According to EAM (force field), CoAg3Cu2 (P4mm) has a volume of 14.6 Å³/atom. According to GGA-PBE, Cs2PtC2 (P-3m1) ((10-10)-plane biaxial strain: -1.5%) (remark: doubtful) has a hole mass (harmonic mean over directions) of 0.340 m_e. At the GGA-PBEsol level, a 2D sheet of Sn5S9Se (biaxial in-plane strain ε = +3%) shows a mean distance to the nearest neighbour of 2.603 Å, a height between the outermost atoms of 3.108 Å, a shortest distance from Se to its first shell of neighbours of 2.707 Å and a longest distance from Se to its first shell of neighbours of 2.726 Å. According to rev-vdW-DF2, NiPS3 (C2/m) ((001)-plane biaxial strain: -1%) has a hole mass (harmonic mean over directions) of 0.738 m_e, a largest spin moment on one atom of 1.025 μB, an energy relative to the unstrained cell of 2.253 meV/atom and a mean in-plane stress, positive in tension of -1.885 GPa. In the lab, unstrained NiPS3 (monoclinic layered honeycomb, C2/m) shows an ordered moment of 1.05 μB (for Ni, quoted from earlier experiment). At the GGA-PBEsol level, YAl5N6 (P-3m1) shows a calculated smallest direct gap of 1.198 eV. According to SCAN, NaTiNBr (R3m) (remark: doubtful) has a density of states within about 0.2 eV of the Fermi level of 0.192 states/eV per atom and a spin polarisation near the Fermi level of 93.53 %. According to GGA-PBEsol, Ba2TiVS6 (P-3m1) ((0001)-plane biaxial strain: -1%) has a largest spin moment on one atom of 0.321 μB. At the LDA level, Ni2GaAl (P4/mmm) shows a volume of 11.4 Å³/atom. At the PBE+U level, NbV3O8 (Cm) shows a largest spin moment on one atom of 1.840 μB. According to PET-OMat-S (machine-learned potential), CaMgFe4O8 (R3m) has a volume of 11.8 Å³/atom. At the GGA-PBE level, YNi2B2C (I4/mmm) shows a density of states within about 0.2 eV of the Fermi level of 0.477 states/eV per atom, a Drude plasma energy (mean over directions) of 4.536 eV, a Drude plasma energy (in the basal plane) of 4.745 eV, a Drude plasma energy (along c) of 4.086 eV, a resistivity times mean free path, ρλ (mean over directions) of 10.07 10⁻¹⁶ Ω m² and a resistivity times mean free path, ρλ (in the basal plane) of 9.210 10⁻¹⁶ Ω m². As measured, it has a plasma energy of 4.25 eV (reflectance and EELS) and a plasma energy of 4.25 eV (by reflectance and electron energy loss). According to GGA-PBEsol, Ta2AsP (Imm2) (+0.75% uniaxial strain parallel to [100]) (remark: doubtful) has a density of states within about 0.2 eV of the Fermi level of 0.141 states/eV per atom. According to GGA-PBE, Si2C (P-3m1) has a volume of 15.4 Å³/atom. According to LDA, InGa5Al2Te8 (P3m1) has a volume of 29.6 Å³/atom. According to PET-OMat-S (machine-learned potential), SnZrWSe6 (P3m1) (remark: doubtful: it includes the strain energy of another functional's geometry) has a formation energy of -0.57 eV/atom. According to GGA-PBE, Bi2TiWO8 (C2) has a shortest distance from W to its first shell of neighbours of 1.846 Å and a longest distance from W to its first shell of neighbours of 1.891 Å.